[PET-MAD-S 1.6 (machine-learned potential)] orthorhombic YSrF5 in Immm: lowest optical phonon at the zone centre (negative if imaginary) = -67.14 cm⁻¹
[HSE06] tetragonal CrNbN in P4/nmm, +1.6% isotropic strain within the (100) plane: calculated band gap = 0.00 eV
[HSE06+D3] trigonal TiZrHfSe6 in P312, +1.5% isotropic strain within the (0001) plane: lattice constant a = 6.477 Å, lattice constant c = 6.233 Å, density = 5.803 g/cm³, mean distance to the nearest neighbour = 2.599 Å, shortest distance from Zr to its first shell of neighbours = 2.684 Å, longest distance from Zr to its first shell of neighbours = 2.684 Å
[PBEsol] NbPSe in P4/nmm: density of states within about 0.2 eV of the Fermi level = 0.549 states/eV per atom
[HSE06] hexagonal SnCdCa in P6_3/mmc: lowest optical phonon at the zone centre (negative if imaginary) = -81.35 cm⁻¹
[MEAM (force field)] orthorhombic Pt5Mo3 in Pmm2, +1.2% [100] uniaxial strain: energy relative to the unstrained cell = 0.860 meV/atom, uniaxial stress, positive in tension = 1.500 GPa
[PBEsol+DMFT] tetragonal HfFeLaBaO6 in I-4 (remark: not the ground state): calculated band gap = 3.71 eV
[PBEsol] tetragonal Ni2PdCu3Fe6 in P4/mmm, -0.75% isotropic strain within the (001) plane: lattice constant a = 2.509 Å, lattice constant c = 21.77 Å, density = 9.082 g/cm³, mean distance to the nearest neighbour = 2.494 Å, shortest distance from Ni to its first shell of neighbours = 2.479 Å, longest distance from Ni to its first shell of neighbours = 2.509 Å
[PBEsol+SOC] tetragonal Ga3La in I4/mmm: calculated band gap = 0.00 eV
[HSE06] tetragonal In2Ir2Rh4BC in I4/mmm, cell parameters taken from Rh4Ni2In2BC: calculated band gap = 0.00 eV
[GFN1-xTB (tight binding)] tetragonal GaAl4As5 in I-4: shear modulus (Hill average) = 28.27 GPa, Young's modulus (Hill average) = 73.99 GPa, Poisson's ratio (Hill average) = 0.309, Vickers hardness (empirical estimate) = 4.268 GPa, longitudinal speed of sound in a polycrystal = 4.967 km/s, transverse speed of sound in a polycrystal = 2.612 km/s
[SevenNet-l3i5 (machine-learned potential)] tetragonal Al3PtRu2 in P4/mmm, P = 10 GPa: volume = 13.2 Å³ per atom
[PBEsol] tetragonal Ga2In3P4As in I-4m2, P = 1.5 GPa: hole mass (harmonic mean over directions) = 0.131 m_e
[MACE-MPA-0 (machine-learned potential)] rhombohedral Ga2B2P3Sb in R3m, +4.5% isotropic strain within the (0001) plane: volume = 19.1 Å³ per atom
[PET-OMat-S (machine-learned potential)] tetragonal IrBa2O4 in I4/mmm, +2% equibiaxial strain in (001), other strain components zero: energy relative to the unstrained cell = 9.657 meV/atom, mean in-plane stress, positive in tension = 4.499 GPa
[B3PW91] tetragonal lithium barium orthosilicate in I-42m, -1% isotropic strain within the (100) plane: onset of strong absorption (10 per μm) = 7.948 eV, reflectance at 589 nm = 6.635 %, refractive index at 589 nm = 1.694, extinction coefficient at 589 nm = 0.000, refractive index at 193 nm = 1.898, extinction coefficient at 193 nm = 0.000
[PBEsol] orthorhombic Au2Cr in Pnma (remark: not the ground state): magnetic moment = 1.28 μB per atom
[LDA] Heusler MnCo2Si in Fm-3m, -1% biaxial strain in the (111) plane: volume = 10.3 Å³ per atom; vs measured: unstrained MnCo2Si (Fm-3m): volume 11.09 Å³/atom (diffraction)
[PBEsol] rhombohedral AlGa4N2Sb3 in R3m: volume = 20.8 Å³ per atom
[N12] orthorhombic Ti2SiGeO8 in Pmma, cell parameters taken from Sn2SiGeO8: calculated smallest direct gap = 1.032 eV
[HSE06+D3(BJ)] monoclinic C10H4Br2N4S4 in P2_1/c: calculated smallest direct gap = 1.998 eV, hole mass (harmonic mean over directions) = 1.225 m_e
[rev-vdW-DF2] MnP-type molybdenum monoarsenide: calculated band gap = 0.00 eV
[HSE06] trigonal W2NbS5Se in P3m1: density of states within about 0.2 eV of the Fermi level = 0.329 states/eV per atom
[r2SCAN] cubic SrMg in Pm-3m: formation energy = -0.05 eV per atom